Formula  Symmetry  System  Theory  Volume [Å³/atom]  experiment
CoPtIr2Ge2Si6  Pm  -2% biaxial strain in the (001) plane  HSE  15.0  -
Au3AsS4  No. 121  -  r²SCAN  22.1  -
Zn2LaBiO6  No. 148  -  HSE  14.2  -
Co4Ga3Sn  No. 166  -  GGA-PBEsol  12.4  -
W9Nb2  C2/m  -  GGA-PBEsol  16.0  -
W3Ru4Ti  No. 139  -  r²SCAN+rVV10+SOC  14.7  -
Li3PO4  Pnma  -  MACE-MPA-0 (machine-learned potential)  10.3  volume = 9.89 Å³/atom (diffraction)
Na2NiO2  No. 71  under biaxial strain of -1.5% in the (100) plane  r²SCAN  11.8  unstrained Na2NiO2 (Cmc21): volume = 11.84 Å³/atom (diffraction)
Co8Cu  No. 139  -  PET-OMat-S (machine-learned potential)  10.9  -
TlCu3Se2  No. 12  -  r²SCAN50  20.4  -
SnGe3Se4  No. 47  -  rSCAN  23.5  -
Sr3WO6  No. 12  -  PET-MAD-S 1.6 (machine-learned potential)  14.8  -